Simulation summary

rSCAN gives orthorhombic TaNbV in #74 (under biaxial strain of -2.25% in the (001) plane) (remark: doubtful: the average over energy may be far from the value at the Fermi level itself, and can even change the other way) an electronic DOS in a window of about ±0.2 eV centered on the Fermi energy of 0.896 states/eV per atom.

DFT (LDA) predicts that tetragonal PbCuSe$_{2}$ in #123 has an electronic DOS in a window of about ±0.2 eV centered on the Fermi energy of 0.569 states/eV per atom and a mean magnitude of the group velocity on the Fermi surface of 5.408 10⁵ m/s.

DFT-PBE predicts that orthorhombic FeCoB$_{2}$ in #38 has a total magnetic moment per atom of 0.20 Bohr magnetons per atom.

DFT-PBE gives an isolated sheet of bismuth telluride (Bi$_{2}$Te$_{3}$) (+1% in-plane biaxial strain) an E(ε) − E(0) of 1.338 meV per atom and an average in-plane stress (tensile positive) of 0.648 N/m.

DFT (r2SCAN) gives Al3PAsSb in P3m1 a lowest optical phonon frequency at Γ (imaginary shown as negative) of 59.88 1/cm.

rigid-ion Morse (force field) predicts that monoclinic MgZn$_{3}$O$_{4}$ in #8 ((100)-plane biaxial strain: +2.4%, cell clamped out of plane) has a lowest optical phonon frequency at Γ (imaginary shown as negative) of 120.7 1/cm.

PBE+D3(BJ) gives trigonal InGa$_{3}$Se$_{2}$S$_{2}$ in #156 (at 1.5 GPa) a lowest optical phonon frequency at Γ (imaginary shown as negative) of 25.47 1/cm.

DFT-PBE gives a sheet of Mo2SeS3 (+2.4% uniaxial strain along a shortest lattice vector, other dimensions held) (remark: doubtful) a conduction band minimum below the vacuum level of 4.15 eV.

PET-MAD-S 1.6+D3(BJ) (machine-learned potential) predicts that trigonal cadmium metaarsenate (CdAs$_{2}$O$_{6}$) in #162 (under biaxial strain of -0.75% in the (0001) plane) has an average volume per atom of 10.9 Å³ per atom. Experimentally, unstrained CdAs2O6 (P-31m) has a volume of 10.91 Å³/atom (293 K, diffraction).

DFT-PBEsol predicts that orthorhombic copper cobalt tin sulfide (Cu$_{2}$CoSnS$_{4}$) in #42 (under biaxial strain of +2% in the (001) plane) has a lattice parameter a of 7.678 Å, a cell parameter along the b axis of 7.710 Å, a cell parameter along the c axis of 10.19 Å, a mass density of 4.769 g/cc, an average nearest-neighbor distance of 2.261 Å and a minimum first-shell coordination distance d$_{min}$ of Cu of 2.266 Å. Measurements on unstrained Cu2CoSnS4 (tetragonal, I-42m) find a density of 4.577 g/cm³ (calculated from lattice parameters, X-ray).

DFT-PBE gives an isolated sheet of NbMoTe$_{4}$ an average nearest-neighbor distance of 2.757 Å, a z$_{max}$ − z$_{min}$ of the atomic positions of 3.824 Å, a lattice parameter a of 3.600 Å, a cell parameter along the b axis of 6.220 Å and a mean bond length between the Nb site and its 6 nearest neighbours of 2.805 Å.

Vashishta (force field) gives orthorhombic silica (SiO$_{2}$) in #20 (under biaxial strain of -4.5% in the (100) plane) an E(ε) − E(0) of 13.75 meV per atom and an average in-plane stress (tensile positive) of -3.645 GPa.

SevenNet-l3i5 (machine-learned potential) predicts that Pd3Ga2Sn2 in Cm has a lowest optical phonon frequency at Γ (imaginary shown as negative) of 59.81 1/cm.

DFT (r2SCAN) predicts that HfTiSi2 in Cmmm has an average volume per atom of 15.9 Å³ per atom.

PBE+D3(BJ) gives hexagonal TaMoS$_{4}$ in #187 an electronic DOS in a window of about ±0.2 eV centered on the Fermi energy of 0.388 states/eV per atom.

r2SCAN+D3(BJ) gives monoclinic H$_{4}$SnN$_{2}$F$_{2}$ in #12 (shear strain of +0.75% between the [001] and [010] directions) (remark: doubtful) a harmonic average of the effective mass of holes over crystal directions of 0.981 m_e.

HSE06@PBE gives an isolated sheet of Al$_{4}$TeSe$_{2}$S (+6% in-plane biaxial strain) (remark: doubtful) an ionization potential of 5.96 eV.

vdW-DF-cx predicts that L12 Fe$_{3}$Pd in #221 has an average volume per atom of 12.4 Å³ per atom. Experiment gives it a volume of 13.91 Å³/atom (diffraction).

rVV10 gives trigonal Pb$_{3}$BrI$_{5}$ in #156 a mass density of 5.905 g/cc, an average nearest-neighbor distance of 3.236 Å, a lattice parameter a of 4.585 Å, a cell parameter along the c axis of 20.64 Å and a mean bond length between the Pb site and its 6 nearest neighbours of 3.247 Å.

DFT-PBE gives cubic iron chromite (FeCr$_{2}$O$_{4}$) in #227 a maximum site-projected spin moment of 3.329 μB.

DFT-PBE predicts that beta-zinc pyrovanadate in #12 (at 6 GPa) has a maximum first-shell bond length around oxygen of 1.757 Å and a (V − V$_{0}$)/V$_{0}$ of -8.400 %.

PET-OMat-S (machine-learned potential) gives monoclinic W$_{2}$CoNiSi$_{8}$ in #10 an isotropic shear modulus μ (Hill approximation) of 67.75 GPa, a Hill-averaged Young's modulus of 178.9 GPa, a Poisson's ratio from the Hill-averaged bulk and shear moduli of 0.321, a polycrystalline longitudinal elastic wave velocity v$_{l}$ of 6.136 km s⁻¹, a polycrystalline transverse sound velocity of 3.153 km s⁻¹ and an elastic Debye temperature θ$_{D}$ of 432.0 K.

HSE06@PBE predicts that GeSiO4 in C2 has a calculated minimum direct band gap of 6.328 eV.

DFT-PBE gives monoclinic HfWO$_{5}$ in #6 (under biaxial strain of +1% in the (001) plane) an average volume per atom of 14.2 Å³ per atom.